formula & symmetry & case & functional & result & expt. \\
\hline
Ag2AlSc2 & Cmmm & - & r²SCAN & a 4.428 angstrom; lattice parameter b 13.93 angstrom; unit-cell edge length c 3.137 angstrom; ρ 5.710 g/cm³; average distance from each atom to its closest neighbor 2.793 angstrom; minimum interatomic distance 2.695 angstrom & - \\
tritin tetroxide & P2_1/c & lithium-for-tin substitution (3-fold site), doped with 8.33% lithium & MGGAC & calculated widest band gap in the vicinity of the Fermi level 1.655 eV; calculated energy gap between occupied and unoccupied states 0.000 eV & Sn3O4 (P21/c): band gap 2.61 eV (nanostructure, diffuse reflectance) \\
AsGa3InP3 & R3m & (11-20) slab, film thickness 5.9 Å & r²SCAN & E_vac − E_VBM 5.51 eV & - \\
Al2IrMn2PtRh2 & P-4m2 & - & GGA-PBEsol & volume 13.6 A^3/atom & - \\